Simulation summary

S3 Se1 Ti1 W1 (P3m1, trigonal) by DFT (r2SCAN) -> DOS near EF (about ±0.2 eV) 0.353 states/eV per atom
LiSrSb (P4/nmm) by PET-MAD-S 1.6 (machine-learned potential) -> cell volume per atom 27.7 Å^3/atom; vs measured: LiSrSb (Pnma): volume 27.29 Å³/atom (diffraction)